DFT results

RuCo2PtSi8 (space group R3m, No. 160) was studied in SevenNet-0 (machine-learned potential), where its volume per atom equals 14 Å^3/atom.
Within r2SCAN, SnSi3C2Ge2 (space group Pmm2, No. 25) ((001)-plane biaxial strain: +1.6%) is found to have a volume per atom of 17 Å^3/atom.
greenockite (CdS) ((0001)-plane biaxial strain: +1.5%) was studied in Stillinger-Weber (force field), where its volume per atom equals 25 Å^3/atom. In the lab, unstrained CdS (P63mc) shows a volume of 25.12 Å³/atom (diffraction).
TaW2MoSe8 (space group Pmm2, No. 25) was studied in GFN1-xTB (tight binding), where its volume per atom equals 19 Å^3/atom.
ZrPtSe4 (space group P2/m) (at 1.5 GPa) was studied in r2SCAN+D3(BJ), where its volume per atom equals 22 Å^3/atom.
Within PBEsol, ZnCdTa2O7 (space group Imma) is found to have a volume per atom of 12 Å^3/atom.
γ-InSe (space group R3m) (-3% uniaxial strain along [0001]) was studied in r2SCAN+D4, where its volume per atom equals 29 Å^3/atom.
Within PBE, antiperovskite Ti3AlN is found to have a volume per atom of 14 Å^3/atom.
Within PBEsol, TiSi3O8 (space group R-3m, No. 166) (50% unlike-species pairs, R-3m ordering) is found to have a volume per atom of 19 Å^3/atom.
Within PET-MAD-S 1.6 (machine-learned potential), W2CrO9 (space group Cmmm) is found to have a volume per atom of 14 Å^3/atom.
AgAlTe2 (space group I-42d, No. 122) was studied in PBE, where its volume per atom equals 31 Å^3/atom. In the lab, it shows a volume of 29.31 Å³/atom (diffraction).
Within PBEsol, Li4SiCS6 (space group C2, No. 5) is found to have a volume per atom of 19 Å^3/atom.
Within SevenNet-l3i5 (machine-learned potential), HfZrTi2N4 (space group Pmmm) is found to have a volume per atom of 11 Å^3/atom.
CuO (space group P42/mmc) (+1.5% biaxial strain in the (001) plane) was studied in vdW-DF-cx, where its volume per atom equals 11 Å^3/atom. As measured, unstrained CuO (C2/c) has a volume of 10.11 Å³/atom (diffraction).
Within PBE, TiS (space group P6_3/mmc, No. 194) ((0001)-plane biaxial strain: +2.25%) is found to have a volume per atom of 15 Å^3/atom. In experiments on unstrained TiS (P63/mmc), the volume is 15.18 Å³/atom (diffraction).
Within PET-OMat-S (machine-learned potential), AlTaC2 (space group P6_3mc, No. 186) is found to have a volume per atom of 13 Å^3/atom.